{"formula": "ordered Co3PtSi0.5Ge1.5", "sg": "P3m1", "xc": "PET-OMat-S (machine-learned potential)", "shear modulus (VRH average) [GPa]": 29.52, "E_Hill [GPa]": 83.29, "elastic tensor component C11 [GPa]": 256.5, "elastic tensor component C12 [GPa]": 210.2, "elastic tensor component C13 [GPa]": 119.4, "elastic tensor component C33 [GPa]": 142.5}
{"formula": "Al1 As2 In6 P5", "sg": "Cm", "xc": "SevenNet-0 (machine-learned potential)", "shear modulus (VRH average) [GPa]": 27.66, "E_Hill [GPa]": 71.59, "VRH Poisson's ratio": 0.294, "empirical Vickers hardness estimate [GPa]": 4.177, "longitudinal sound velocity v_l (polycrystalline) [km/s]": 4.537, "transverse wave speed c_T in a polycrystalline solid [km/s]": 2.451}
{"formula": "GeCO4", "sg": "I-4", "xc": "vdW-DF2", "shear modulus (VRH average) [GPa]": 36.07, "E_Hill [GPa]": 90.45, "elastic tensor component C11 [GPa]": 109.8, "elastic tensor component C12 [GPa]": 10.45, "elastic tensor component C13 [GPa]": 55.71}
{"formula": "As1 Bi3 Ga3 In1", "sg": "Amm2", "case": "fixed InGa3AsSb3 cell", "xc": "DFT (PBEsol)", "shear modulus (VRH average) [GPa]": 18.09, "E_Hill [GPa]": 49.54, "VRH Poisson's ratio": 0.369, "longitudinal sound velocity v_l (polycrystalline) [km/s]": 3.416, "transverse wave speed c_T in a polycrystalline solid [km/s]": 1.556, "Debye temperature from elastic wave velocities [K]": 171.0}
{"formula": "Na2 P1 Rb1", "sg": "Pmmn", "xc": "PET-OMat-S (machine-learned potential)", "shear modulus (VRH average) [GPa]": 8.47, "E_Hill [GPa]": 21.32, "VRH Poisson's ratio": 0.258, "longitudinal sound velocity v_l (polycrystalline) [km/s]": 3.447, "transverse wave speed c_T in a polycrystalline solid [km/s]": 1.968, "Debye temperature from elastic wave velocities [K]": 207.7}
{"formula": "In5BP3Sb3", "sg": "P3m1", "xc": "DFT (PBEsol)", "shear modulus (VRH average) [GPa]": 27.33, "E_Hill [GPa]": 70.69, "elastic tensor component C11 [GPa]": 94.81, "elastic tensor component C12 [GPa]": 35.88, "elastic tensor component C13 [GPa]": 33.16, "elastic tensor component C33 [GPa]": 121.7}
{"formula": "Ge4 Hg1 Ir8 Li3", "sg": "I4/mmm", "xc": "DFT (PBEsol)", "shear modulus (VRH average) [GPa]": 69.47, "E_Hill [GPa]": 184.5, "elastic tensor component C11 [GPa]": 323.9, "elastic tensor component C12 [GPa]": 167.7, "elastic tensor component C13 [GPa]": 125.6, "elastic tensor component C33 [GPa]": 196.9}
{"formula": "Eu1 In2", "sg": "Imma", "case": "fixed EuCd2 cell", "xc": "MACE-MPA-0 (machine-learned potential)", "remark": "doubtful: it relaxed to a cell whose proportions differ from the given one's by over 8%", "shear modulus (VRH average) [GPa]": 23.07, "E_Hill [GPa]": 58.14, "VRH Poisson's ratio": 0.260, "longitudinal sound velocity v_l (polycrystalline) [km/s]": 3.085, "transverse wave speed c_T in a polycrystalline solid [km/s]": 1.757, "Debye temperature from elastic wave velocities [K]": 190.9}
{"formula": "ordered HfFeIrIn0.5Ga0.5", "sg": "P-4m2", "xc": "PET-OMat-S (machine-learned potential)", "shear modulus (VRH average) [GPa]": 81.92, "E_Hill [GPa]": 213.0, "elastic tensor component C11 [GPa]": 292.2, "elastic tensor component C12 [GPa]": 107.4, "elastic tensor component C13 [GPa]": 133.3, "elastic tensor component C33 [GPa]": 263.8}
{"formula": "In2 N6 Sc3 Y1", "sg": "Amm2", "xc": "PET-OMAD-S (machine-learned potential)", "shear modulus (VRH average) [GPa]": 114.1, "E_Hill [GPa]": 282.6, "VRH Poisson's ratio": 0.238, "longitudinal sound velocity v_l (polycrystalline) [km/s]": 7.383, "transverse wave speed c_T in a polycrystalline solid [km/s]": 4.328, "Debye temperature from elastic wave velocities [K]": 620.4}
{"formula": "Ba1 F1 P1 Ru1", "sg": "P4/nmm", "xc": "PET-MAD-S 1.6 (machine-learned potential)", "shear modulus (VRH average) [GPa]": 42.57, "E_Hill [GPa]": 106.8, "elastic tensor component C11 [GPa]": 146.5, "elastic tensor component C12 [GPa]": 48.18, "elastic tensor component C13 [GPa]": 41.73, "elastic tensor component C33 [GPa]": 104.4}
{"formula": "Al1 Sn1 V6", "sg": "Pm-3", "xc": "SevenNet-0 (machine-learned potential)", "shear modulus (VRH average) [GPa]": 45.66, "E_Hill [GPa]": 123.8, "elastic tensor component C11 [GPa]": 198.9, "elastic tensor component C12 [GPa]": 115.8, "elastic tensor component C44 [GPa]": 48.62, "VRH Poisson's ratio": 0.356}
{"formula": "Ni4 Ti3", "sg": "I4/mmm", "xc": "EAM (force field)", "remark": "doubtful: it relaxed to a cell whose proportions differ from the given one's by over 8%", "shear modulus (VRH average) [GPa]": 39.78, "E_Hill [GPa]": 107.7, "elastic tensor component C11 [GPa]": 137.2, "elastic tensor component C12 [GPa]": 119.4, "elastic tensor component C13 [GPa]": 112.1, "elastic tensor component C33 [GPa]": 139.8}
{"formula": "Al2 Ni1 Rh2 Ru3", "sg": "P4/mmm", "xc": "PET-OMat-S (machine-learned potential)", "shear modulus (VRH average) [GPa]": 114.4, "E_Hill [GPa]": 292.0, "elastic tensor component C11 [GPa]": 385.6, "elastic tensor component C12 [GPa]": 107.7, "elastic tensor component C13 [GPa]": 176.7, "elastic tensor component C33 [GPa]": 270.5}
{"formula": "Co1 Fe2 Ir1 Sc4", "sg": "R-3m", "xc": "MACE-MPA-0 (machine-learned potential)", "shear modulus (VRH average) [GPa]": 51.62, "E_Hill [GPa]": 136.3, "elastic tensor component C11 [GPa]": 192.8, "elastic tensor component C12 [GPa]": 91.19, "elastic tensor component C13 [GPa]": 95.41, "elastic tensor component C33 [GPa]": 185.4}
{"formula": "Ag1 F6 Pt1 Rb1", "sg": "P312", "xc": "r2SCAN meta-GGA", "shear modulus (VRH average) [GPa]": 6.49, "E_Hill [GPa]": 17.87, "elastic tensor component C11 [GPa]": 46.46, "elastic tensor component C12 [GPa]": 38.03, "elastic tensor component C13 [GPa]": 18.51}
{"formula": "Cs2 Na1 P1", "sg": "P63/mmc", "case": "fixed Rb2NaP cell", "xc": "SevenNet-0 (machine-learned potential)", "shear modulus (VRH average) [GPa]": 6.32, "E_Hill [GPa]": 17.26, "elastic tensor component C11 [GPa]": 27.84, "elastic tensor component C12 [GPa]": 19.74, "elastic tensor component C13 [GPa]": 18.26, "elastic tensor component C33 [GPa]": 25.25}
{"formula": "F2 Te1 Th1", "sg": "Pmmn", "xc": "DFT (PBEsol)", "shear modulus (VRH average) [GPa]": 40.66, "E_Hill [GPa]": 107.5, "VRH Poisson's ratio": 0.322, "longitudinal sound velocity v_l (polycrystalline) [km/s]": 4.220, "transverse wave speed c_T in a polycrystalline solid [km/s]": 2.160}
{"formula": "Ag6 Co1", "sg": "R-3", "xc": "MACE-MPA-0 (machine-learned potential)", "shear modulus (VRH average) [GPa]": 28.87, "E_Hill [GPa]": 78.23, "elastic tensor component C11 [GPa]": 138.9, "elastic tensor component C12 [GPa]": 70.35, "elastic tensor component C13 [GPa]": 60.31, "elastic tensor component C33 [GPa]": 149.4}
{"formula": "SrBiPO6", "sg": "P312", "xc": "DFT (PBEsol)", "shear modulus (VRH average) [GPa]": 47.94, "E_Hill [GPa]": 124.8, "elastic tensor component C11 [GPa]": 232.9, "elastic tensor component C12 [GPa]": 120.3, "elastic tensor component C13 [GPa]": 52.04}
{"formula": "Bi2 O7 Ta2", "sg": "Fd-3m", "xc": "PET-OMat-S (machine-learned potential)", "shear modulus (VRH average) [GPa]": 34.41, "E_Hill [GPa]": 96.33, "elastic tensor component C11 [GPa]": 194.1, "elastic tensor component C12 [GPa]": 143.3, "elastic tensor component C44 [GPa]": 42.14, "VRH Poisson's ratio": 0.400}
{"formula": "Ge2 Sn2 Ti1 V3", "sg": "P3m1", "xc": "PET-OMat-S (machine-learned potential)", "shear modulus (VRH average) [GPa]": 44.90, "E_Hill [GPa]": 118.3, "elastic tensor component C11 [GPa]": 131.0, "elastic tensor component C12 [GPa]": 85.25, "elastic tensor component C13 [GPa]": 98.32, "elastic tensor component C33 [GPa]": 156.3}
{"formula": "Ba2 O6 S1 Zn1", "sg": "R-3m", "xc": "PET-MAD-S 1.6 (machine-learned potential)", "shear modulus (VRH average) [GPa]": 68.69, "E_Hill [GPa]": 174.0, "elastic tensor component C11 [GPa]": 228.8, "elastic tensor component C12 [GPa]": 80.19, "elastic tensor component C13 [GPa]": 63.73, "elastic tensor component C33 [GPa]": 244.3}
{"formula": "ordered PbSn2Zn0.5Cd0.5Te4", "sg": "Fmmm", "xc": "PET-MAD-S 1.6 (machine-learned potential)", "shear modulus (VRH average) [GPa]": 19.12, "E_Hill [GPa]": 49.30, "VRH Poisson's ratio": 0.289, "longitudinal sound velocity v_l (polycrystalline) [km/s]": 3.054, "transverse wave speed c_T in a polycrystalline solid [km/s]": 1.664, "Debye temperature from elastic wave velocities [K]": 175.2}
{"formula": "antifluorite Rb2O", "sg": "Fm-3m", "xc": "AM05", "shear modulus (VRH average) [GPa]": 8.75, "E_Hill [GPa]": 23.44, "elastic tensor component C11 [GPa]": 58.13, "elastic tensor component C12 [GPa]": 7.26, "elastic tensor component C44 [GPa]": 3.45}
{"formula": "Pt4BSi", "sg": "C2/m", "xc": "MACE-MPA-0 (machine-learned potential)", "shear modulus (VRH average) [GPa]": 33.52, "E_Hill [GPa]": 94.93, "VRH Poisson's ratio": 0.416, "longitudinal sound velocity v_l (polycrystalline) [km/s]": 3.852, "transverse wave speed c_T in a polycrystalline solid [km/s]": 1.460, "Debye temperature from elastic wave velocities [K]": 202.6}
{"formula": "SnGeO4", "sg": "I-4m2", "xc": "DFT (PBEsol)", "shear modulus (VRH average) [GPa]": 62.85, "E_Hill [GPa]": 167.2, "elastic tensor component C11 [GPa]": 291.5, "elastic tensor component C12 [GPa]": 83.46, "elastic tensor component C13 [GPa]": 124.4}
{"formula": "ScTiMn4", "sg": "P4/mmm", "xc": "PET-OMat-S (machine-learned potential)", "shear modulus (VRH average) [GPa]": 84.90, "E_Hill [GPa]": 201.7, "elastic tensor component C11 [GPa]": 234.6, "elastic tensor component C12 [GPa]": 41.66, "elastic tensor component C13 [GPa]": 53.43, "elastic tensor component C33 [GPa]": 203.2}
{"formula": "Hf2 W7", "sg": "P-3m1", "xc": "PET-OMat-S (machine-learned potential)", "shear modulus (VRH average) [GPa]": 84.41, "E_Hill [GPa]": 226.1, "elastic tensor component C11 [GPa]": 342.2, "elastic tensor component C12 [GPa]": 177.4, "elastic tensor component C13 [GPa]": 181.1, "elastic tensor component C33 [GPa]": 350.0}
{"formula": "cadmoselite (CdSe)", "xc": "DFT-LDA", "shear modulus (VRH average) [GPa]": 15.12, "E_Hill [GPa]": 41.74, "VRH Poisson's ratio": 0.380, "longitudinal sound velocity v_l (polycrystalline) [km/s]": 3.699, "transverse wave speed c_T in a polycrystalline solid [km/s]": 1.625, "observed": "shear modulus 15.3 GPa, Young's modulus 50 GPa, Poisson's ratio 0.37, longitudinal speed of sound 3.57 km/s (single crystal, low temperature, resonant Brillouin scattering), transverse speed of sound 1.622 km/s (polycrystal, 295 K, ultrasonic pulse-echo)"}
{"formula": "2H-SiC", "xc": "DFT (PBEsol)", "shear modulus (VRH average) [GPa]": 182.8, "E_Hill [GPa]": 430.6, "elastic tensor component C11 [GPa]": 501.0, "elastic tensor component C12 [GPa]": 111.8, "elastic tensor component C13 [GPa]": 58.97, "observed": "SiC (hexagonal, P63mc): Young's modulus 400 GPa (single crystal, whisker); SiC (phase not stated): shear modulus 192 GPa"}
{"formula": "Cl6 Ni1 Pb1", "sg": "R-3", "xc": "optB88-vdW", "shear modulus (VRH average) [GPa]": 11.65, "E_Hill [GPa]": 31.40, "elastic tensor component C11 [GPa]": 51.76, "elastic tensor component C12 [GPa]": 24.81, "elastic tensor component C13 [GPa]": 25.79}